Calculations on rock-salt NaCl (Fm-3m) with r2SCAN yield a density of 2.19 g/cm³ and an energy above competing phases of -503 meV/atom. As measured, NaCl (Fm-3m) has a density of 2.164 g/cm³ (from X-ray lattice constant).

Calculations on WO2Cl2 (Fmm2) with r²SCAN+rVV10 yield a theoretical band gap of 2.8 eV. Experiment gives WO2Cl2 (Cc) a band gap of 2.8 eV (UV-vis diffuse reflectance).

With r2SCAN, we obtain for β-NbPt3 a root-mean-square Fermi velocity of 3.39 10⁵ m/s.

With HSE06, we obtain for NbS2Cl2 (Cm) a theoretical band gap of 1.9 eV. Experimentally, NbS2Cl2 (C2/m) has a band gap of 1.89 eV (single crystal, 298 K, indirect, optical absorption).

Calculations on Tl2O (P63/mmc) with HSE06+D3 yield a volume of 22 Å³/atom. When Tl2O (R-3m) is measured, the volume is 22.51 Å³/atom (diffraction).

Calculations on ordered Mg0.5Zn0.5SiO3 (R-3) with HSE06 yield a theoretical band gap of 5.9 eV.

With rev-vdW-DF2, we obtain for ScAlSe3 (Cmc21) a volume of 25 Å³/atom.

Calculations on MgPt3H (Pm-3m) with PBE yield a lowest optical vibration at Γ of -404 cm⁻¹ and a highest vibration at Γ, without the longitudinal shift of 247 cm⁻¹.

With r²SCAN, at 300 K with vibrations, we obtain for Th2Ir3Al9 (Cmcm) a volume at 300 K with vibrations by r2SCAN of 17.31 Å³ per atom.

With HSE06, we obtain for MgIBr (P3m1) a theoretical least direct gap of 4.27 eV.

With r2SCAN, we obtain for YNiC (P4/mmm) a volume of 15 Å³/atom.

With r²SCAN with independent particles and HSE06's gap, we obtain for CaAs2O6 (P-31m) an electronic permittivity by independent particles of 3.27, a Abbe number of 57.0, a spread of the onset of absorption between polarisations of 0.03 eV and an absorption coefficient at 589 nm of 0.00 per μm.

Calculations on Tl4HgBr6 (P4/mnc) with r²SCAN+rVV10 yield a density of 7.29 g/cm³, an energy above competing phases of -14 meV/atom and a cohesive energy of 2.60 eV/atom.

With HSE06+D3, we obtain for PbFCl-type PbIF a static dielectric constant of 46.

With HSE06, we obtain for NaLuO2 (R-3m) (remark: without LO-TO splitting) a highest zone-center phonon frequency of 509 cm-1.

With r2SCAN, we obtain for ordered Ag2I0.5Cl2.5 (C2/m) a theoretical band gap of 0.8 eV.